Computed values

Calculations on ordered CaGa0.5Al0.5 [Cmcm, No. 63] with HSE12s yield a calculated energy gap of 0.00 eV. With optB86b-vdW+U, we obtain for SrIrGe2 (strontium iridium germanide) [R-3m, No. 166] a calculated energy gap of 0.00 eV. With hybrid DFT (HSE06), we obtain for Rb2CaMgAs2 (rubidium calcium magnesium arsenide) [P-4m2, No. 115] a calculated energy gap of 1.78 eV. With SG4, we obtain for Ca3HfZr2Sb6 (calcium hafnium zirconium antimonide) [Cm, No. 8] a calculated energy gap of 0.00 eV. With hybrid DFT (HSE06), we obtain for Ca2Au intermetallic [Cmce, No. 64] (+1% [100] uniaxial strain) a calculated energy gap of 0.00 eV. Calculations on CsCN [Pmmn, No. 59] with hybrid DFT (HSE06) yield a calculated energy gap of 6.48 eV. With r2SCAN+D3(BJ)-ATM, we obtain for Sc2Se3 [Pnma] a calculated energy gap of 0.17 eV. As measured, Sc2Se3 (Fddd) has a band gap of 2.13 eV. With GW (G0W0 from HSE06), we obtain for TaMnCoAl intermetallic [F-43m, No. 216] a calculated energy gap of 0.70 eV. With hybrid DFT (HSE06), we obtain for SrPtO3 (strontium platinum oxide) [Cmcm, No. 63] a calculated energy gap of 2.89 eV. With r2SCANh, we obtain for ordered Cd0.75Hg0.25S0.25Te0.75 [Pm, No. 6] (at p = 3 GPa) a calculated energy gap of 1.15 eV. With HSEsol, we obtain for Cu2Ga2Se3S [C2] a calculated energy gap of 1.59 eV. In the lab, CuGaS0.5Se1.5 (alloy, I-42d) shows an optical gap of 1.67 eV (absorption). With HSE12s, we obtain for Ag [Fm-3m, No. 225] (-1% [110] uniaxial strain) a calculated energy gap of 0.00 eV. When unstrained Ag (Fm-3m) is measured, the band gap is 0 eV (a metal, no gap). Calculations on MgInAlS4 (magnesium indium aluminum sulfide) [I-4, No. 82] with HSE03 yield a calculated energy gap of 3.35 eV. Calculations on BaSrZrNbO6 [F-43m, No. 216] with DFT (PBEsol) yield a calculated energy gap of 0.00 eV. Calculations on CaPdAl6 intermetallic [P4/mmm, No. 123] (biaxially strained by -2.4% in the (001) plane) with hybrid DFT (HSE06) yield a calculated energy gap of 0.00 eV. With r2SCAN0, we obtain for BaO2 [Cmcm] a calculated energy gap of 5.04 eV. Calculations on MgSe [P42/mnm] (+0.8% biaxial strain in the (100) plane) with evGW@r2SCAN yield a calculated energy gap of 4.86 eV. When unstrained MgSe (zinc blende, F-43m) is measured, the band gap is 4.05 eV (300 K). Calculations on YZn3InO6 [R3m] (on the lattice of ScZn3InO6) with PBE0 yield a calculated energy gap of 2.73 eV. Calculations on PbSi6C [P-42m, No. 111] with vdW-DF2 yield a calculated energy gap of 0.00 eV. Calculations on ordered In0.5Ga0.25Al0.25As [R3m, No. 160] (with the lattice vectors of In2GaAlP4) with hybrid DFT (HSE06) yield a calculated energy gap of 1.33 eV. Calculations on SiC [P-6m2] with r2SCAN0 yield a calculated energy gap of 3.48 eV. Experimentally, SiC (4H, P63mc) has a band gap of 3.2 eV (scanning tunnelling spectroscopy). With hybrid DFT (HSE06), we obtain for zinc-blende GaAs [F-43m] a calculated energy gap of 1.36 eV. In experiments on it, the band gap is 1.43 eV (bulk). Calculations on CaSrSb (calcium strontium antimonide) [I4/mmm, No. 139] with HSE12s yield a calculated energy gap of 0.00 eV. With hybrid DFT (HSE06), we obtain for ordered Mg0.25Zn0.75Se [P-43m, No. 215] (with the lattice vectors of MgZn3S4) a calculated energy gap of 3.27 eV. With r2SCAN+D3(BJ), we obtain for Nb2S (niobium sulfide) [P4/nmm, No. 129] (+2% [110] uniaxial strain) a calculated energy gap of 0.00 eV. With hybrid DFT (HSE06), we obtain for TiNbSi4C6 [Pmm2, No. 25] a calculated energy gap of 0.00 eV. Calculations on InGaZnO4 (indium gallium zinc oxide) [R3m, No. 160] (+2% [0001] uniaxial strain) with PBEsol0 yield a calculated energy gap of 3.53 eV. Measurements on unstrained InGaZnO4 (R-3m) find a band gap of 3.5 eV (single crystal). With PBE0, we obtain for CdZnSeTe [R3m] a calculated energy gap of 1.47 eV. Calculations on Sc3Pt2Sn3 intermetallic [P-62m, No. 189] with hybrid DFT (HSE06) yield a calculated energy gap of 0.00 eV. With hybrid DFT (HSE06), we obtain for Ca2Ga3 [Immm] a calculated energy gap of 0.00 eV. Calculations on ordered Mg0.4Zn0.6S0.2Se0.8 [R3m, No. 160] (+1.6% biaxial strain in (10-10), no Poisson relaxation) with DFT (r2SCAN) yield a calculated energy gap of 1.98 eV. With MS-B86bl, we obtain for InAl2P3 [I-4m2] (+2% biaxial strain in the (001) plane, other dimensions held) a calculated energy gap of 1.98 eV.